First-principles data

According to r2SCAN meta-GGA, a sheet of ReMoSe4 has an average nearest-neighbor distance of 2.510 Å, a distance between the outermost atomic planes of 3.507 Å, an a of 3.262 Å, a lattice parameter b of 5.796 Å and a Re-site bond length averaged over the 6 nearest neighbours of 2.518 Å.
At the revPBE+D3 level, NaInO2 [R-3m] (+2.4% biaxial strain in the (0001) plane) shows a calculated energy gap of 1.82 eV. As measured, unstrained NaInO2 (rhombohedral delafossite, R-3m) has a band gap of 3.9 eV (powder, diffuse reflectance spectroscopy).
According to PET-MAD-S 1.6 (machine-learned potential), ZnCd2MgS4 [P3m1] (-2.4% uniaxial strain along [11-20]) has a cell volume per atom of 23.0 Å³ per atom.
At the DFT (PBEsol) level, NbNO [I41md] (+3% biaxial strain in the (001) plane) shows a cell volume per atom of 13.2 Å³ per atom. In the lab, unstrained NbNO (P21/c) shows a volume of 10.65 Å³/atom (diffraction).
According to B3LYP, SnCd2GeO6 [R3] has a calculated energy gap of 2.57 eV.
According to RPBE, PtSi [F-43m] (at 12 GPa) has a cell volume per atom of 18.7 Å³ per atom. When PtSi (Pnma) at ambient pressure is measured, the volume is 14.95 Å³/atom (diffraction).
According to DFT (PBEsol), ordered Zn0.75Hg0.25Te [P63mc] has a hole effective mass (harmonic mean over directions) of 0.148 m₀, an arithmetic mean of the Voigt and Reuss shear moduli of 20.60 GPa, a modulus of elasticity (Hill average) of 54.01 GPa, an elastic stiffness coefficient c11 of 76.39 GPa and an elastic stiffness coefficient c12 of 36.60 GPa.
According to DFT (PBE), Y2ZnSe4 [I-42m] has a cell volume per atom of 28.1 Å³ per atom.
According to DFT (PBEsol), NiCoFe [I4mm] (remark: doubtful: it includes the strain energy of another functional's geometry) has an E_f of 0.01 eV per atom.
At the WC level, SnSi5 [Imm2] (remark: doubtful: the gap is so narrow that the bands may be inverted) shows an electron band mass of 0.26 m₀.
According to r2SCAN meta-GGA, HfGe2SiO8 [Pmmm] has a cell volume per atom of 9.9 Å³ per atom.
According to PET-OMat-S (machine-learned potential), L12 Ni3Fe has an arithmetic mean of the Voigt and Reuss shear moduli of 95.16 GPa, a modulus of elasticity (Hill average) of 238.5 GPa, an elastic stiffness coefficient c11 of 237.9 GPa, an elastic stiffness coefficient c12 of 122.8 GPa, an elastic stiffness coefficient c44 of 133.3 GPa and a VRH Poisson's ratio of 0.253. Measurements on Ni3Fe (Pm-3m) find a C11 of 246 GPa (298 K), a C12 of 148 GPa (298 K) and a C44 of 124 GPa (298 K).
According to DFT (PBEsol), WTaC2 [C2/m] has an a of 10.31 Å, a lattice parameter b of 3.104 Å, a cell length c of 5.411 Å, a density of 15.16 g/cm3, an average nearest-neighbor distance of 2.155 Å and a conventional unit cell angle β of 100.2 degrees.
According to r2SCAN+D3(BJ), ordered GaTe0.5Se0.5 [P-3m1] has an electron band mass of 0.33 m₀.
At the PET-OMat-S (machine-learned potential) level, PbPd2Y2 [P4/mbm] (-0.5% uniaxial strain along [001]) shows a cell volume per atom of 22.8 Å³ per atom. As measured, unstrained PbPd2Y2 (P4/mbm) has a volume of 21.95 Å³/atom (diffraction).
At the MACE-MPA-0 (machine-learned potential) level, SnZrSr2O6 [Pmm2] (remark: without LO-TO splitting) shows a highest-frequency Γ mode without LO–TO splitting of 734 cm-1.
At the PET-OMat-S (machine-learned potential) level, TaVO4 [I41md] shows a cell volume per atom of 11.5 Å³ per atom.
According to DFT (PBE), Na6BiSbO8 [P2] has an electron band mass of 0.42 m₀.
According to RPBE, MnMg7As4 [P-42m] (at 1 GPa) has an electronic density of states near the Fermi level (within about 0.4 eV) of 0.477 states/eV per atom, a spin polarization near the Fermi level of -26.40 % and a largest local magnetic moment (spin contribution) of 3.621 μB.
At the rev-vdW-DF2 level, Pb7GeO8 [Cm] shows a cell volume per atom of 18.6 Å³ per atom.
According to r2SCAN+rVV10, BiI3 [P-31m] has a cell volume per atom of 43.2 Å³ per atom. In experiments on BiI3 (R-3), the volume is 42.23 Å³/atom (diffraction).
At the PET-OMat-S (machine-learned potential) level, TaFeSe4 [Cmmm] (remark: not the ground state) shows an E_f of -0.36 eV per atom.
At the HSE06@PBE level, NbTaO5 [Cm] shows a calculated energy gap of 3.97 eV.
At the rev-vdW-DF2 level, In2NP [P-6m2] shows a density of 4.572 g/cm3, an average nearest-neighbor distance of 2.302 Å, an a of 3.986 Å, a cell length c of 7.247 Å and an In-site bond length averaged over the 3 nearest neighbours of 2.302 Å.
At the DFT (PBE) level, ordered Ga0.5Al0.5N [Cm] (-1% biaxial strain in the (001) plane) shows a hole effective mass (harmonic mean over directions) of 0.587 m₀, a strain energy of 2.629 meV/atom and a mean biaxial stress (tension positive) of -3.691 GPa.
At the HSE06 hybrid DFT level, Ti2PbSrO6 [Imm2] (-1.5% uniaxial strain along [001]) (remark: doubtful: it includes the strain energy of another functional's geometry) shows a strain energy of 0.267 meV/atom.
According to HSE06@PBE, ordered Sn0.5Ge0.5Se [Pmn21] (+3.6% biaxial strain in the (010) plane) has a calculated minimum direct energy gap of 1.403 eV.
According to SCAN, AgPtTi2 [P4/mmm] (remark: doubtful) has a Fermi velocity averaged over the Fermi surface of 3.161 10⁵ m/s.
At the vdW-DF-cx level, ordered Mg0.5Hg0.5S [R3m] shows a calculated energy gap of 0.84 eV.
According to PBE+SOC, a nanosheet of ordered MoTe1.5S0.5 (remark: doubtful) has an electron affinity (EA) of 4.09 eV.
According to DFT (PBE), Cr2Au3TlPb10 [C2] has a largest local magnetic moment (spin contribution) of 3.610 μB.
According to SevenNet-0 (machine-learned potential), NiCoRuSi6 [P3m1] (at 4.5 GPa) has a cell volume per atom of 13.4 Å³ per atom.